{"compound": "TiPt2S2Se4", "space_group": "P3m1", "system": "at p = 4 GPa", "method": "DFT-LDA", "volume [Å^3/atom]": 18.0}
{"compound": "zinc aluminum selenide (ZnAl2Se4)", "space_group": "I-42m", "system": "ε_biax = +1% in the (110) plane", "method": "PBEsol+U", "volume [Å^3/atom]": 23.7, "measured": "unstrained ZnAl2Se4 (I-4): volume 23.58 Å³/atom (diffraction)"}
{"compound": "Ge2Si", "space_group": "P-3m1", "method": "GFN1-xTB (tight binding)", "volume [Å^3/atom]": 23.4}
{"compound": "Rb2NaAsF6", "space_group": "Fm-3m", "method": "r2SCAN+D3(BJ)-ATM", "volume [Å^3/atom]": 15.9}
{"compound": "Al2In2PAsSb2", "space_group": "Fmm2", "system": "uniaxial strain ε = +1% along [100]", "method": "GGA-PBEsol", "volume [Å^3/atom]": 27.8}
{"compound": "Ba4CaTe5", "space_group": "R-3m", "method": "MACE-MPA-0 (machine-learned potential)", "volume [Å^3/atom]": 41.9}
{"compound": "Al3PSb2", "space_group": "I-4m2", "system": "-1.5% biaxial strain in the (001) plane", "method": "r²SCAN", "volume [Å^3/atom]": 25.8}
{"compound": "MgVSn", "space_group": "P4/nmm", "system": "at 4 GPa", "method": "HSE", "volume [Å^3/atom]": 18.4}
{"compound": "HfNb5Pd2", "space_group": "Immm", "method": "HSE12", "volume [Å^3/atom]": 17.4}
{"compound": "LiSn2I5", "space_group": "C2", "system": "uniaxial strain ε = +1% along [100]", "method": "mBEEF", "volume [Å^3/atom]": 42.3}
{"compound": "rock-salt InN", "space_group": "Fm-3m", "system": "-1% uniaxial strain along [111]", "method": "GFN1-xTB (tight binding)", "volume [Å^3/atom]": 14.3, "measured": "unstrained InN (P63mc): volume 15.39 Å³/atom (diffraction)"}
{"compound": "Hg5S3Te2", "space_group": "I-4m2", "method": "GGA-PBEsol", "volume [Å^3/atom]": 28.8}